Pb₂MgS₂Se (P3̄m1), +3% biaxial strain in the (0001) plane by GGA-PBEsol (remark: without LO-TO splitting) → highest-frequency Γ mode without LO–TO splitting 232 cm^-1
intermetallic AgInBi₂ (P6̄m2), on the lattice of AgInSn2 by r²SCAN (remark: doubtful) → density of states within about 0.2 eV of the Fermi energy 0.489 states/eV per atom
platinum palladium nickel silicide (PtPd₂NiSi₄) (Pm), -2.4% biaxial strain in the (001) plane by r²SCAN → density of states within about 0.2 eV of the Fermi energy 0.288 states/eV per atom
MnFe2Ni9 (Cmmm), +1.5% biaxial strain in the (100) plane by MEAM (force field) → atomic volume 11 Å^3/atom
lanthanum cobalt tin oxide (La₂CoSnO₆) (P4/mmm), at 3 GPa by vdW-DF-C09 (remark: doubtful: the k-mesh, or the interpolation on it, may be too coarse) → density of states within about 0.2 eV of the Fermi energy 0.170 states/eV per atom, spin polarisation of the electronic states near the Fermi level -20.02 %
Li₂TaSbO₆ (P4/m), at 3 GPa by GGA-PBE → (V − V0)/V0 -1.911 %
La2CoNi2 (Cmce) by GGA-PBE → lattice parameter along the a axis 4.896 angstrom, cell length b 9.834 angstrom, c 7.890 angstrom
Mo2RhPt (P3m1) by r²SCAN → computed Eg 0.0 eV
cesium scandium chloride (Cs₃ScCl₆) (Fm3̄m) by BLYP → atomic volume 39 Å^3/atom [observed: volume = 34.44 Å³/atom (293 K, diffraction)]
iron oxide (Fe₂O₃) (R3̄c), -1.5% biaxial strain in the (0001) plane by GGA-PBEsol → lattice parameter along the a axis 4.641 angstrom, c 13.45 angstrom, density ρ 6.340 g/cm3, mean distance to the closest neighbouring atom 1.861 angstrom, shortest Fe nearest-neighbour distance 1.861 angstrom, maximum distance from Fe to its first-shell neighbors 1.941 angstrom [observed: unstrained Fe2O3 (hematite, R-3c): density = 5.12 g/cm³]
Ni3Si5P (P3m1) by LDA → atomic volume 13 Å^3/atom
antifluorite Rb₂O (Fm3̄m) by HSE03 → computed Eg 2.6 eV
ZrTiS2Se2 (P-3m1) by WC → density of states within about 0.2 eV of the Fermi energy 0.175 states/eV per atom
Ga₂AlPAs₂ (P3m1), +1.5% biaxial strain in the (11-20) plane, other dimensions held by r²SCAN (remark: doubtful) → orientationally averaged electronic relative permittivity εr,∞ 10.01, long-wavelength refractive index n∞ averaged over polarisation directions 3.163
gallium aluminum arsenide (GaAl₂As₃) (P3m1) by GFN1-xTB (tight binding) → atomic volume 22 Å^3/atom
gallium arsenide (GaAs) (P6₃mc), on the lattice of InAs by CHGNet 0.3.0 (machine-learned potential) → minimum optical phonon frequency ω_min at the Γ point (imaginary modes negative) 64.40 cm^-1